## VSb2 (I4/mcm)
LDA results
E$_{form}$: -0.12 eV/atom

## LiAgO$_2$ (Pmna, no. 53)
HSE06 results
E$_{form}$: -0.65 eV/atom

## Sr2Mn3Bi2O2 (I4/mmm)
r2SCAN results
E$_{form}$: -1.37 eV/atom

## Si$_3$P$_2$S$_6$ (I$\bar{4}$3m, no. 217)
r²SCANh results
E$_{form}$: -0.58 eV/atom

## Cs$_2$LiAuCl$_6$ (I4/mmm, no. 139)
r²SCAN+rVV10 results
E$_{form}$: -1.60 eV/atom

## rocksalt rubidium iodide
HSE06 results
E$_{form}$: -1.65 eV/atom
measured: formation enthalpy -330 kJ/mol (298 K, thermochemical table)

## Zr$_3$Rh$_5$ (Cmcm, no. 63)
r2SCAN results
E$_{form}$: -0.86 eV/atom

## Lu$_3$Ir$_7$B$_2$ (R$\bar{3}$m, no. 166), non-spin-polarized
PBE results
E$_{form}$: -0.71 eV/atom

## Ti$_3$NiB$_3$ (Cmcm, no. 63)
r2SCAN results
E$_{form}$: -0.81 eV/atom

## Rb3TlO3 (P-1)
PBE results
E$_{form}$: -1.05 eV/atom

## rhombohedral beta-copper thiocyanate
r²SCANh results
E$_{form}$: 0.12 eV/atom

## VCoNi$_2$ (Cmcm, no. 63), non-spin-polarized
r2SCAN results
E$_{form}$: -0.13 eV/atom